DFT results

| Compound | Symmetry | Theory | Remark | Result | experiment |
|---|---|---|---|---|---|
| Sn2SrAs2 | R-3m | r2SCAN with spin-orbit coupling | - | r²SCAN bandgap Eg with SOC 0.06 eV; topologically nontrivial band gap (r2SCAN) 0.06 eV | - |
| CdI2-type germanium diiodide | - | rev-vdW-DF2 | - | volume 36 Å³/atom | GeI2 (P-6m2): volume 32.94 Å³/atom (diffraction) |
| baddeleyite-type niobium oxynitride | - | the Bethe-Salpeter equation (on r2SCAN's bands) | - | BSE-calculated electron–hole binding energy of the lowest-lying spin-singlet exciton 0.100 eV; energy of the first non-dark singlet exciton relative to the lowest singlet 0.000 meV | - |
| GaLa3O | Pm-3m | DFT-PBEsol | - | volume 24 Å³/atom | - |
| InTl3Cl4 | Pmm2 | r2SCAN, of the electrons alone, at long wavelengths | - | refractive index anisotropy (Δn) 0.178; index of refraction 2.259 | - |
| NaMn2AuAs2 | I4mm | DFT-HSE06 | - | computed band gap 0.9 eV | - |
| SnLiSb | R3m | DFT-r2SCAN | - | ρ 5.11 g cm⁻³; cohesive energy 2.74 eV/atom; electronic density of states at the Fermi level N(EF) 0.139 per eV per atom | - |
| Pb3Zn4S4 | P3m1 | DFT-PBEsol | - | computed band gap 0.0 eV | - |
| NiGeS | Pca21 | DFT-r2SCAN | without LO-TO splitting | highest-frequency Γ mode without LO–TO splitting 380 cm^-1 | - |
| ZnPb2TeO6 | Fm-3m | DFT-r2SCAN | - | enthalpy of formation -1.3 eV/atom | - |
| terbium arsenide | Fm-3m | PBEsol, Reuss's bound at 300 K | - | Reuss lower bound on the bulk modulus at T = 300 K from GGA-PBEsol 80.7 GPa | - |
| CdLaNaO3 | Imm2 | DFT-r2SCAN | - | CBM effective mass 0.39 m_0 | - |
| 4H(b)-tantalum diselenide | - | DFT-PBEsol | - | ρ 8.91 g cm⁻³; electronic density of states at the Fermi level N(EF) 0.57 per eV per atom | TaSe2 (2H, P63/mmc): density 8.66 g/cm³ |
| ZnRh2Li | Fm-3m | DFT-r2SCAN | the magnetic order is undecided | largest site-resolved magnetic moment 0.17 μB; net magnetization 0.08 T; unsigned degree of spin polarisation at EF 39 %; energy of the lowest non-ferromagnetic order relative to the ferromagnetic state 2 meV per magnetic atom | - |
| PbPd5Mg2 | P4/mmm | DFT-r2SCAN | - | ρ 9.98 g cm⁻³; cohesive energy 3.81 eV/atom; electronic density of states at the Fermi level N(EF) 0.26 per eV per atom | - |
| Pb3AlZr5 | P63/mcm | PBEsol, at 300 K with vibrations | - | atomic volume at 300 K with phonon contributions (PBEsol) 21.84 Å³/atom | - |